## cubic RhGe (rhodium germanide) in F-43m
r2SCAN results
remark: doubtful
formation energy per atom: -0.04 eV/atom
lab value: RhGe (Pnma): formation enthalpy = -110 kJ/mol (by direct synthesis calorimetry)

## orthorhombic Hf4Co in Ibam
PBEsol results
formation energy per atom: -0.12 eV/atom

## rhombohedral AlSiSbN4 in R3
PET-MAD-S 1.6 (machine-learned potential) results
formation energy per atom: -0.35 eV/atom

## orthorhombic VAl2Fe in Cmme
RPA@PBEsol results
remark: doubtful: it includes the strain energy of another functional's geometry
formation energy per atom: -0.11 eV/atom

## monoclinic KrF3 in P2_1/c
PET-MAD-S 1.6+D3(BJ) (machine-learned potential) results
formation energy per atom: -0.03 eV/atom

## tetragonal TiMo4Ge3 in I4/mmm
HSE06 results
formation energy per atom: -0.01 eV/atom

## rhombohedral Ti2Mo2C3 in R-3m
HSE06 results
formation energy per atom: -0.37 eV/atom

## rhombohedral Sc2SbTe in R-3m
HSE06 results
remark: doubtful: it includes the strain energy of another functional's geometry
formation energy per atom: -1.22 eV/atom

## orthorhombic Ag2CdSnSe2Te2 in Ama2
PET-OMat-S (machine-learned potential) results
formation energy per atom: -0.23 eV/atom

## cubic KHgF3 in Pm-3m
r2SCAN results
formation energy per atom: -2.12 eV/atom

## cubic ScSn2TaO6 in Fm-3m
MACE-MPA-0 (machine-learned potential) results
formation energy per atom: -2.42 eV/atom

## monoclinic BiSbTe3 in C2/m
LDA results
remark: doubtful: it includes the strain energy of another functional's geometry
formation energy per atom: -0.01 eV/atom